Formula & Space group & Case & Method & Remark & Result & expt. \\
\hline
trigonal In₃AgLa₂ & P3m1 & pressure: 3 GPa & PBEsol & without LO-TO splitting & ω_max(Γ) 168 cm-1 & - \\
rhombohedral TaV₂WC₄ & R3m & - & BLYP & - & electronic density of states near the Fermi level (within about 0.2 eV) 0.444 states/eV per atom & - \\
rhombohedral Ag₃Rb₂FrP₂ & R3̄m & - & LAK & - & V/N 31.1 Å3/atom & - \\
Zr2CN & Pmmn & - & PBEsol & - & e-ph coupling constant 0.377; electron mean free path at 300 K 10.69 nm & - \\
Hf2V3Pt & R-3m & +1.5% uniaxial strain along [0001] & PET-OMAD-S (machine-learned potential) & - & lowest q = 0 optical phonon frequency ν_opt (minus sign if imaginary) 105.0 cm-1 & - \\
hexagonal ZnCdMgSe₃ & P6₃mc & - & PBEsol & - & V/N 25.5 Å3/atom & - \\
SrZn3Ga & I4mm & - & HSE12 & - & theoretical E_gap 0.00 eV & - \\
rock-salt TiC & Fm-3m & -1% uniaxial strain along [111] & PBEsol & - & V/N 9.8 Å3/atom & unstrained TiC (Fm-3m): volume = 10.13 Å³/atom (diffraction) \\
orthorhombic WZrB₄ & Immm & - & r2SCAN & - & electronic density of states near the Fermi level (within about 0.2 eV) 0.257 states/eV per atom; isotropic shear modulus μ (Hill approximation) 213.4 GPa; E_Hill 513.5 GPa; polycrystalline Poisson's ratio ν (Hill average) 0.203; polycrystalline P-wave velocity 7.814 km s⁻¹; polycrystalline shear wave velocity 4.770 km s⁻¹ & - \\
trigonal Co₂SiGe₂ & P3̄m1 & - & PBEsol & without LO-TO splitting & ω_max(Γ) 334 cm-1 & - \\
trigonal CuNiSb₂ & P3̄m1 & -2% (112̄0) biaxial strain & SCAN+rVV10 & - & electronic density of states near the Fermi level (within about 0.2 eV) 0.347 states/eV per atom; mean carrier speed at the Fermi energy 7.866 10⁵ m/s; energy relative to the unstrained structure 10.24 meV/atom; average in-plane stress (tensile positive) -4.172 GPa & - \\
orthorhombic Zn₂Cd₂SSe₃ & Amm2 & - & PET-MAD-S 1.6 (machine-learned potential) & - & V/N 24.8 Å3/atom & - \\